Calculated properties

L12 Mn3Ir in Pm-3m
functional: DFT-PBE
max. atomic moment: 2.67 μB
net magnetization: 0.34 T
magnitude of the spin polarisation of the Fermi-level density of states: 25 %
energy by which FM order is favored over the best competing order: -194 meV per magnetic atom
measured: ordered moment = 2.6 μB (L12 (AuCu3 type), for Mn)

tetragonal Bi2 Br1 La1 O4 in P4/mmm, tetragonal
functional: r2SCAN+rVV10
V/N: 18.2 Å³ per atom

cubic Ba2 Eu1 O6 Ta1 in Fm-3m, cubic
functional: DFT-r2SCAN
crystallographic density Dx: 7.51 g/cc
energy relative to competing phases: 7 meV atom⁻¹
cohesive energy of the solid: 6.39 eV atom⁻¹

tetragonal Cl1 F1 V1 in I41md, tetragonal
functional: r2SCAN+U
max. atomic moment: 2.28 μB
net magnetization: 0.00 T
energy by which FM order is favored over the best competing order: -28 meV per magnetic atom

rhombohedral Al5 Cu2 Ni7 in R-3m, rhombohedral
functional: DFT-PBE
heat of formation: -0.50 eV atom⁻¹

monoclinic P2 Se6 Sr2 in P21/c, monoclinic
functional: DFT-HSE06
calculated Eg (direct): 3.18 eV

cubic H6 Mn1 V1 in F-43m, cubic
functional: DFT-PBE
calculated Eg: 0.80 eV

PdSeS in Cc
functional: r2SCAN+rVV10
exfoliation energy: 23.3 meV Å⁻²

orthorhombic Cu1 F7 Ti1 in Imma, orthorhombic
functional: DFT-r2SCAN
heat of formation: -2.70 eV atom⁻¹

vacancy-ordered double perovskite Cs2WCl6
functional: r2SCAN+U+rVV10
current spin polarization P (maximized over direction): 0.0 %
largest altermagnetic band splitting: 0.00 eV
average altermagnetic spin splitting: 0.000 eV

orthorhombic Cs3 Ni1 O3 in Amm2, orthorhombic
functional: DFT-r2SCAN
calculated Eg: 0.80 eV

KYPt2As2 in P63/mmc
functional: DFT-r2SCAN
calculated Eg: 0.00 eV

Cs2MgHgF6 in Fm-3m
functional: an optimally tuned hybrid (PBE-based, with a spin-orbit correction)
calculated lowest direct band gap minus fundamental band gap from the optimally tuned hybrid: 0.00 eV

orthorhombic B2 Mo1 Nb1 in Amm2, orthorhombic
functional: DFT-PBE
heat of formation: -0.66 eV atom⁻¹

cubic Cd1 F3 K1 in Im-3, cubic
functional: DFT-PBE
V/N: 17.2 Å³ per atom
measured: Cd1 F3 K1 (Pnma): volume = 16.13 Å³/atom (diffraction)

hexagonal Mg2 Pt3 Sr1 in P6/mmm, hexagonal
functional: DFT-r2SCAN
calculated Eg: 0.00 eV